Simulation summary

hexagonal cadmium selenide, neutral cadmium vacancy defect, 36-atom supercell, Cd-rich conditions; RPBE; formation energy: 3.33 eV
SrCaF4(11-20) surface (R-3m), film 5.9 angstroms in thickness; HSE06@PBE; calculated smallest direct gap: 7.299 eV
CuTiSn (P63mc), (10-10) surface, 15.3 Å film; DFT (PBE); work function: 4.50 eV
TaWSSe3 (P3m1), neutral tantalum vacancy defect, 24-site supercell, all Δμ = 0 relative to the elemental phases; PET-OMAD-S (machine-learned potential) (remark: doubtful: it includes the strain energy of another functional's geometry); formation energy: 4.70 eV
Mg5In2 (C2/m); DFT (r2SCAN) (remark: doubtful: it includes the strain energy of another functional's geometry); formation energy: -0.12 eV per atom
rock-salt silver(I) fluoride; DFT (PBEsol); volume: 14.6 Å³ per atom; vs measured: volume 14.89 Å³/atom (diffraction)
WRuO4(100) surface (Cmmm), film 6.8 angstroms in thickness; DFT (r2SCAN) (remark: doubtful: it includes the strain energy of another functional's geometry); surface energy: 1.31 J/m²
HfSnS4 (Imma); DFT (r2SCAN); formation energy: -1.10 eV per atom